First-principles data

With r²SCAN, we obtain for Ta incorporated on the Ti sublattice (Ta_Ti) in HfZrTi2Si8 (#8) (1 in 4) a substitution energy of 0.8 eV. Calculations on Ge2SSe (#26) with rev-vdW-DF2 yield a volume of 22 Å3/atom. With B3LYP, we obtain for rhombohedral Al4C3 (11-20) (8.3 Å film) a CBM depth below vacuum of 3.1 eV. With GGA-PBE, we obtain for the (100) surface of AuGa (Pnma) (12.4 Å film) an electronic DOS in a window of about ±0.2 eV centered on the Fermi energy of 0.314 states/eV per atom. Calculations on N incorporated on the O sublattice (N_O) (next to 1 Ga and 3 In) in GaZnInO4 (#160) (1 in 16) with GGA-PBEsol yield a net spin magnetisation per cell of 1 Bohr magnetons and a maximum local spin moment of 0.385 Bohr magnetons. Calculations on zincospiroffite (Zn2Te3O8) with MACE-MPA-0 (machine-learned potential) yield a formation energy from the elements of -1.4 eV per atom. As measured, it has a formation enthalpy of -1722 kJ/mol (powder, 298.15 K, acid-solution calorimetry in 5 N HCl). With PBE+D3, we obtain for La incorporated on the Ce sublattice (La_Ce) in ceria (CeO2) (#225) (25% La) (remark: doubtful) a net spin magnetisation per cell of 0.000 Bohr magnetons and a maximum local spin moment of 0.000 Bohr magnetons. Calculations on a neutral O vacancy (V_O) (next to 2 Li, 1 Ni and 1 W) in Li2NiW2O8 (#2) (26-atom cell) with GGA-PBE (remark: doubtful: the moment doesn't fit the electron count, so bands are partly filled on this k-mesh) yield a net spin magnetisation per cell of 2.846 Bohr magnetons and a maximum local spin moment of 1.335 Bohr magnetons. Calculations on Tl3AsSe3 (11-20) (#160) (9.7 Å film) with GGA-PBEsol yield an IP of 4.7 eV. With rVV10, we obtain for RuNiSi2 (#31) (remark: doubtful: it includes the strain energy of another functional's geometry) a formation energy from the elements of -0.5 eV per atom. Calculations on FeMnSSe (11-20) (#160) (7.0 Å film) with WC (remark: doubtful) yield an E_vac − EF of 4.6 eV. With PET-OMAD-S (machine-learned potential), we obtain for CaPd2Ge2 (100) (#139) (8.5 Å film) a surface energy of 1.0 J/m2.